Calculated properties

In2GaAlSe6 in P-6m2, no. 187 was studied in MACE-MPA-0 (machine-learned potential), where its shear modulus (Hill average) equals 13.58 GPa, its Young's modulus (Hill average) equals 37.76 GPa, its elastic constant C11 equals 77.78 GPa, its elastic constant C12 equals 68.37 GPa, its elastic constant C13 equals 32.43 GPa and its elastic constant C33 equals 97.72 GPa.
Ta5W3 in Im-3m, no. 229 was studied in PET-OMat-S (machine-learned potential), where its shear modulus (Hill average) equals 49.92 GPa, its Young's modulus (Hill average) equals 139.2 GPa, its elastic constant C11 equals 297.8 GPa, its elastic constant C12 equals 180.7 GPa and its elastic constant C44 equals 44.86 GPa.
ScCu2GaO4 in P-3m1, no. 164 was studied in DFT-PBEsol, where its shear modulus (Hill average) equals 50.17 GPa, its Young's modulus (Hill average) equals 135.8 GPa, its elastic constant C11 equals 216.0 GPa, its elastic constant C12 equals 80.99 GPa and its elastic constant C13 equals 109.1 GPa.
Within DFT (LDA), wurtzite cadmium(II) telluride in P6_3mc, no. 186 is found to have a shear modulus (Hill average) of 14.78 GPa, a Young's modulus (Hill average) of 40.05 GPa, an elastic constant C11 of 66.93 GPa, an elastic constant C12 of 38.39 GPa and an elastic constant C13 of 31.43 GPa. In the lab, CdTe (F-43m) shows a shear modulus of 14.2 GPa. In the lab, CdTe (zincblende, F-43m) shows a Young's modulus of 37 GPa.
rhombohedral antimony(III) selenide in R-3m, no. 166 was studied in revPBE+D3, where its shear modulus (Hill average) equals 21.93 GPa, its Young's modulus (Hill average) equals 53.74 GPa, its elastic constant C11 equals 89.91 GPa, its elastic constant C12 equals 23.43 GPa, its elastic constant C13 equals 20.08 GPa and its elastic constant C33 equals 29.76 GPa.
Within GFN1-xTB (tight binding), germanium is found to have a shear modulus (Hill average) of 32.60 GPa, a Young's modulus (Hill average) of 84.54 GPa, an elastic constant C11 of 103.6 GPa, an elastic constant C12 of 52.20 GPa, an elastic constant C44 of 38.20 GPa and a Poisson's ratio (Hill average) of 0.297. Experiment gives Ge (Fd-3m) a shear modulus of 55.7 GPa (isotropic average), a Young's modulus of 131.1 GPa (298 K), a C11 of 128.4 GPa (single crystal), a C12 of 48.26 GPa, a C44 of 67.1 GPa (single crystal, 298 K) and a Poisson's ratio of 0.27 (298 K).
zinc(II) oxide in F-43m, no. 216 was studied in DFT-r2SCAN, where its shear modulus (Hill average) equals 40.49 GPa, its Young's modulus (Hill average) equals 111.4 GPa, its elastic constant C11 equals 177.0 GPa, its elastic constant C12 equals 135.3 GPa and its elastic constant C44 equals 63.04 GPa. As measured, ZnO (P63mc) has a shear modulus of 45.6 GPa (polycrystal, 298 K, density 5700 kg/m3, read from graph) and a Young's modulus of 123.5 GPa (ceramic, pore-free).
InAlN2 in P3m1 (on the lattice of ScAlN2) was studied in MACE-MPA-0 (machine-learned potential), where its shear modulus (Hill average) equals 53.73 GPa, its Young's modulus (Hill average) equals 146.9 GPa, its elastic constant C11 equals 262.7 GPa, its elastic constant C12 equals 139.1 GPa, its elastic constant C13 equals 137.2 GPa and its elastic constant C33 equals 316.8 GPa.
HfTiN2 in P-6m2, no. 187 was studied in PET-MAD-S 1.6 (machine-learned potential), where its shear modulus (Hill average) equals 188.3 GPa, its Young's modulus (Hill average) equals 445.4 GPa, its elastic constant C11 equals 510.0 GPa, its elastic constant C12 equals 103.6 GPa, its elastic constant C13 equals 76.62 GPa and its elastic constant C33 equals 572.2 GPa.
Ge3Sn3N8 in P-6, no. 174 was studied in PET-OMat-S (machine-learned potential), where its shear modulus (Hill average) equals 50.98 GPa, its Young's modulus (Hill average) equals 129.5 GPa, its elastic constant C11 equals 151.4 GPa, its elastic constant C12 equals 68.46 GPa, its elastic constant C13 equals 37.37 GPa and its elastic constant C33 equals 268.0 GPa.
TiMoCo4 in F-43m, no. 216 was studied in PET-OMat-S (machine-learned potential), where its shear modulus (Hill average) equals 107.0 GPa, its Young's modulus (Hill average) equals 271.6 GPa, its elastic constant C11 equals 313.6 GPa, its elastic constant C12 equals 137.4 GPa, its elastic constant C44 equals 121.8 GPa and its Poisson's ratio (Hill average) equals 0.269.
Ba3HfSn2O9 in P4/mmm, no. 123 was studied in MACE-MPA-0 (machine-learned potential), where its shear modulus (Hill average) equals 86.96 GPa, its Young's modulus (Hill average) equals 216.4 GPa, its Poisson's ratio (Hill average) equals 0.244, its longitudinal speed of sound in a polycrystal equals 5.930 km/s, its transverse speed of sound in a polycrystal equals 3.449 km/s and its elastic Debye temperature equals 464.9 K.
Ge2N2O in Imm2, no. 44 was studied in MACE-MPA-0 (machine-learned potential), where its shear modulus (Hill average) equals 45.85 GPa, its Young's modulus (Hill average) equals 114.3 GPa and its energy relative to the Cmc21 structure equals 28.83 meV/atom.
Within PET-MAD-S 1.6 (machine-learned potential), HfTiCu2Ge2 in Cmcm, no. 63 is found to have a shear modulus (Hill average) of 70.25 GPa, a Young's modulus (Hill average) of 179.4 GPa, a highest zone-centre vibration of the computed cell of 266.6 cm⁻¹ and an energy relative to the I4mm order of 1.276 meV/atom.
SnC in Fm-3m was studied in PET-MAD-S 1.6 (machine-learned potential), where its shear modulus (Hill average) equals 111.5 GPa, its Young's modulus (Hill average) equals 269.9 GPa, its elastic constant C11 equals 265.0 GPa, its elastic constant C12 equals 100.6 GPa, its elastic constant C44 equals 136.7 GPa and its Poisson's ratio (Hill average) equals 0.211.
InGaB2N4 in P-42m was studied in PET-OMAD-S+D3(BJ) (machine-learned potential), where its shear modulus (Hill average) equals 119.7 GPa, its Young's modulus (Hill average) equals 307.8 GPa, its elastic constant C11 equals 348.7 GPa, its elastic constant C12 equals 175.2 GPa, its elastic constant C13 equals 165.8 GPa and its elastic constant C33 equals 459.9 GPa.
PbCdTe2 in Pmn2_1, no. 31 was studied in PET-MAD-S 1.6 (machine-learned potential), where its shear modulus (Hill average) equals 11.78 GPa and its Young's modulus (Hill average) equals 31.87 GPa.
Within MACE-MPA-0 (machine-learned potential), scandium orthoaluminate in Pm-3m, no. 221 is found to have a shear modulus (Hill average) of 124.8 GPa, a Young's modulus (Hill average) of 314.0 GPa, an energy relative to the R-3c structure of 319.8 meV/atom, a Poisson's ratio (Hill average) of 0.258, a longitudinal speed of sound in a polycrystal of 9.598 km/s and a transverse speed of sound in a polycrystal of 5.480 km/s. When ScAlO3 (perovskite, Pnma) is measured, the shear modulus is 140 GPa (isotropic aggregate), the longitudinal speed of sound is 10.08 km/s (isotropic aggregate) and the transverse speed of sound is 5.72 km/s (isotropic aggregate).
Within PET-OMAD-S (machine-learned potential), rhenium in Fm-3m, no. 225 is found to have a shear modulus (Hill average) of 146.7 GPa, a Young's modulus (Hill average) of 388.4 GPa, an elastic constant C11 of 532.2 GPa, an elastic constant C12 of 285.3 GPa, an elastic constant C44 of 164.6 GPa and a Poisson's ratio (Hill average) of 0.324. In the lab, Re (P63/mmc) shows a Poisson's ratio of 0.293. In the lab, Re (hcp, P63/mmc) shows a Young's modulus of 460.91 GPa (approximate, worked material). In the lab, Re (hexagonal, P63/mmc) shows a shear modulus of 178 GPa.
MgHg2Se3 in Immm was studied in PET-OMAD-S (machine-learned potential), where its shear modulus (Hill average) equals 20.34 GPa and its Young's modulus (Hill average) equals 55.19 GPa.
MgLi6Zn in P4/mmm, no. 123 was studied in PET-OMAD-S (machine-learned potential), where its shear modulus (Hill average) equals 8.13 GPa, its Young's modulus (Hill average) equals 21.58 GPa, its elastic constant C11 equals 40.96 GPa, its elastic constant C12 equals 3.67 GPa, its elastic constant C13 equals 18.93 GPa and its elastic constant C33 equals 22.86 GPa.
Ga3P2As in Imm2, no. 44 was studied in DFT (LDA), where its shear modulus (Hill average) equals 52.48 GPa and its Young's modulus (Hill average) equals 130.4 GPa.
Within vdW-DF-cx+U, ceria (cerium(IV) oxide) in Fm-3m, no. 225 is found to have a shear modulus (Hill average) of 81.70 GPa, a Young's modulus (Hill average) of 215.3 GPa, an elastic constant C11 of 360.4 GPa, an elastic constant C12 of 115.0 GPa and an elastic constant C44 of 61.89 GPa. When it is measured, the shear modulus is 82.7 GPa (cubic fluorite, ceramic, ultrasonic shear sound speed and XRD density), the Young's modulus is 249 GPa (fluorite, polycrystal, 298 K), the C11 is 403 GPa (fluorite, single crystal, 298 K), the C12 is 105 GPa (Brillouin scattering) and the C44 is 60 GPa (fluorite, single crystal, 298 K).
Within SevenNet-0 (machine-learned potential), PNbO4 in Cmcm, no. 63 is found to have a shear modulus (Hill average) of 59.67 GPa and a Young's modulus (Hill average) of 150.2 GPa.